Within HISS, AlLi2BSe4 (space group I-4) is found to have a cell volume per atom of 20.3 Å^3/atom.

Pb6S5Te (space group C2/m) was studied in rev-vdW-DF2 (remark: doubtful), where its reciprocal of the direction-averaged inverse hole effective mass equals 0.135 m0.

Within WC, Co2MnVTa2 (space group C2/m) is found to have a DOS within ~0.2 eV of EF of 1.275 states/eV per atom, a spin polarization near the Fermi level of -10.43 % and a highest spin magnetic moment among all atomic sites of 1.094 μB.

MgInCu3Ag (space group R3m) was studied in r²SCAN, where its DOS within ~0.2 eV of EF equals 0.411 states/eV per atom.

AgNCO (space group Cmcm) was studied in GLLB-SC, where its computed lowest direct band-gap energy E_dir equals 3.703 eV.

TiMoSi (space group Ima2) was studied in DFT-LDA, where its DOS within ~0.4 eV of EF equals 0.773 states/eV per atom, its energy of mixing ΔE_mix (reference states: Ti2Si and Mo2Si, both in space group I4/mcm) equals -60.19 meV per atom and its highest Γ-point phonon frequency of the simulation cell equals 475.9 cm^-1.

Within CAM-B3LYP, orthorhombic TaLaO4 (+1% strain applied along the [010] axis) is found to have a computed lowest direct band-gap energy E_dir of 8.189 eV.

MgGeO3 (space group R32) was studied in AFQMC, where its atomisation energy per atom equals 5.112 eV/atom.

Sr4Ba3O7 (space group Immm) was studied in MACE-MPA-0 (machine-learned potential), where its cell volume per atom equals 19.4 Å^3/atom.

InZrY2N (space group P4/mmm) was studied in SevenNet-0 (machine-learned potential), where its lowest zone-center optical phonon frequency (negative if imaginary) equals 54.77 cm^-1.

V2MoWO10 (space group P-4) was studied in LDA+SOC (remark: not the ground state), where its total magnetic moment per atom equals 0.12 μB per atom.

AuAgPt8 (space group P2/m) was studied in r²SCAN, where its cell volume per atom equals 15.6 Å^3/atom.

GaAgGeSeS3 (space group P1) was studied in GGA-PBEsol (remark: without LO-TO splitting), where its highest-frequency Γ mode without LO–TO splitting equals 373 cm^-1.

ordered Hf0.5Zr0.5Se1.5Te0.5 (space group P3m1) ([1-100] axis strained by -2.25%, remaining dimensions unchanged) was studied in SCAN, where its DOS within ~0.2 eV of EF equals 0.168 states/eV per atom.

Within HSE, RhCo5 (space group P4/mmm) (on the lattice of RhCu5) (remark: without LO-TO splitting) is found to have a highest-frequency Γ mode without LO–TO splitting of 275 cm^-1.

Within GGA-PBEsol, ordered HfGa0.5Al0.5 (space group Fm-3m) (remark: without LO-TO splitting) is found to have a highest-frequency Γ mode without LO–TO splitting of 242 cm^-1.

Experiment gives InTe (Fm-3m) a volume of 29.22 Å³/atom (diffraction). Within DFT-LDA, rock-salt InTe is found to have a cell volume per atom of 28.5 Å^3/atom.

Within GGA-PBEsol, Pt10RhIr (space group C2/m) is found to have a cell volume per atom of 14.8 Å^3/atom.

Within GGA-PBEsol, Pb6SSe5 (space group C2/m) (+0.5% (100) biaxial strain) is found to have an energy relative to the unstrained structure of 0.322 meV per atom and a half-trace of the in-plane stress tensor (compression negative) of 0.368 GPa.

MgSe2 (space group R-3m) ((0001) in-plane biaxial strain of +3.6%, no out-of-plane cell relaxation) was studied in DFT-LDA, where its DOS within ~0.2 eV of EF equals 0.142 states/eV per atom, its energy relative to the unstrained structure equals 19.50 meV per atom and its half-trace of the in-plane stress tensor (compression negative) equals 3.281 GPa.

Within HSE, Nb2LuYO8 (space group Cm) is found to have a crystal density of 5.345 g/cc, a nearest-neighbor distance averaged over all atoms of 1.956 angstrom, a cell length a of 13.37 angstrom, a unit-cell edge length b of 3.954 angstrom, a cell length c of 7.079 angstrom and a cell angle beta (conventional cell) of 106.4 °.

La4Zn2O (space group I4/mmm) was studied in MACE-MPA-0 (machine-learned potential) (remark: without LO-TO splitting), where its highest-frequency Γ mode without LO–TO splitting equals 268 cm^-1.

Within MACE-MPA-0 (machine-learned potential), Al2LaSb (space group P4/mmm) is found to have a cell volume per atom of 24.5 Å^3/atom.

Co3InN (space group Pm-3m) was studied in HSE12s, where its highest spin magnetic moment among all atomic sites equals 1.325 μB.

Ta2V3Re (space group R-3m) was studied in HSE12s, where its DOS within ~0.2 eV of EF equals 0.336 states/eV per atom.

Within r2SCAN+D3(BJ)-ATM, Zn3SSeTe (space group Cm) is found to have a computed lowest direct band-gap energy E_dir of 1.675 eV.

Within DFT-LDA, Zn2HgSeTe2 (space group Imm2) is found to have a computed E_gap of 0.00 eV.

Within r²SCAN, K4SiGeP4 (space group I222) is found to have a reciprocal of the direction-averaged inverse hole effective mass of 1.057 m0.

Sc2NiP (space group Amm2) was studied in GGA-PBEsol, where its cell volume per atom equals 16.3 Å^3/atom.

TiSnSi2O7 (space group C2) was studied in GGA-PBEsol, where its reciprocal of the direction-averaged inverse hole effective mass equals 1.847 m0, its Hill-averaged shear modulus GH equals 69.00 GPa, its Young's modulus (Voigt–Reuss–Hill average) equals 176.6 GPa, its Poisson's ratio from the Hill-averaged bulk and shear moduli equals 0.280 and its longitudinal acoustic velocity (polycrystalline average) equals 7.247 km/s.

Within HSE, CoHf2 (space group I4/mcm) is found to have a DOS within ~0.2 eV of EF of 0.710 states/eV per atom, a Hill-averaged shear modulus GH of 29.31 GPa, a Young's modulus (Voigt–Reuss–Hill average) of 82.19 GPa, an elastic modulus C11 of 191.5 GPa, an elastic modulus C12 of 183.0 GPa and an elastic modulus C13 of 64.42 GPa.

ordered MgSn0.5Si0.5N2 (space group I-42m) was studied in r²SCAN, where its lowest zone-center optical phonon frequency (negative if imaginary) equals 211.6 cm^-1, its average high-frequency dielectric constant equals 4.941, its long-wavelength index of refraction (isotropic average) equals 2.223 and its optical birefringence (extraordinary minus ordinary) equals -0.175.